Calculations on MnAl [P4/mmm] with GGA-PBEsol yield a DOS within ~0.2 eV of E<sub>F</sub> of 0.539 states/eV per atom, an average Fermi velocity of 4.686 10⁵ m/s, a spin polarization P close to the Fermi level of -39.31 % and a largest atomic spin magnetic moment of 2.269 μ_B. Measurements on MnAl (τ, P4/mmm) find an ordered moment of 1.94 μB (for Mn).

Calculations on NiAs-type PdSb with vdW-DF3-opt2 yield a DOS within ~0.2 eV of E<sub>F</sub> of 0.468 states/eV per atom and an average Fermi velocity of 7.704 10⁵ m/s.

Calculations on NiAs-type PtBi [P63/mmc] with AM05 yield a calculated band gap of 0.00 eV. In the lab, PtBi (P63/mmc) shows a band gap of 0 eV (B8_1, a metal, no gap).

Calculations on AgCu<sub>2</sub>ZrSe<sub>4</sub> [I-42m] with GGA-PBEsol yield an average volume per atom of 23.2 Å3/atom.

With B1WC, we obtain for CsKZnPb [Ama2] a calculated lowest direct band-gap energy E<sub>dir</sub> of 1.157 eV.

With HSE, we obtain for Ru<sub>2</sub>PdNiSiGe<sub>3</sub> [P1] (P1 ordering, 17% unlike pairs) a DOS within ~0.4 eV of E<sub>F</sub> of 0.215 states/eV per atom.

With PET-OMat-S (machine-learned potential), we obtain for ordered Mg<sub>0.25</sub>Cd<sub>0.75</sub>Se<sub>0.75</sub>Te<sub>0.25</sub> [Amm2] a Voigt–Reuss–Hill shear modulus of 14.64 GPa, an E<sub>VRH</sub> of 39.30 GPa, a Poisson's ratio (Voigt–Reuss–Hill average) of 0.343, a polycrystalline longitudinal sound velocity of 3.528 km/s, a transverse sound velocity v<sub>t</sub> of the polycrystalline aggregate of 1.727 km/s and a Debye temperature from elastic constants of 184.4 K.

Calculations on Pd<sub>4</sub>AuCuSn<sub>4</sub> [Pm] with r2SCAN+rVV10 yield a formation energy per atom of -0.35 eV per atom.

With GGA-PBEsol, we obtain for RbZnP [P-6m2] a formation energy per atom of -0.41 eV per atom.

With PBE0, we obtain for monoclinic Ba<sub>2</sub>BiTaO<sub>6</sub> (-3% axial strain in the [010] direction) a calculated band gap of 4.03 eV. Experiment gives Ba2BiTaO6 (R-3) a band gap of 3.2 eV (film, 40 nm, optical absorption).

With GGA-PBEsol, we obtain for ferruccite (NaBF<sub>4</sub>) [Cmcm] an average volume per atom of 12.0 Å3/atom. In the lab, it shows a volume of 12.11 Å³/atom (diffraction).

With MS0, we obtain for TiSnPtS<sub>6</sub> [P3m1] a harmonic average of the effective mass of holes over crystal directions of 1.525 mₑ.

With GGA-PBEsol, we obtain for MnCoGa [I4mm] a C<sub>12</sub> of 101.5 GPa, a C<sub>13</sub> of 125.8 GPa, a C<sub>33</sub> of 199.7 GPa, a C<sub>44</sub> of 103.4 GPa, a largest atomic spin magnetic moment of 2.932 μ_B and a magnetocrystalline anisotropy energy E<sub>MCA</sub> (positive favors an easy axis) of 0.048 meV/atom.

Calculations on Co3CuAl2 [P3m1] (at 6 GPa) with MACE-MPA-0 (machine-learned potential) yield an average volume per atom of 11.6 Å3/atom.

Calculations on ZrRh<sub>6</sub>Al [P4/mmm] (biaxially strained by +2% in the (001) plane, cell otherwise fixed) with GGA-PBEsol yield a calculated band gap of 0.00 eV.

Calculations on KAlBiH [P3m1] with PET-OMat-S (machine-learned potential) yield a C<sub>44</sub> of 11.21 GPa, a Poisson's ratio (Voigt–Reuss–Hill average) of 0.245, a polycrystalline longitudinal sound velocity of 2.928 km/s, a transverse sound velocity v<sub>t</sub> of the polycrystalline aggregate of 1.702 km/s and a Debye temperature from elastic constants of 186.2 K.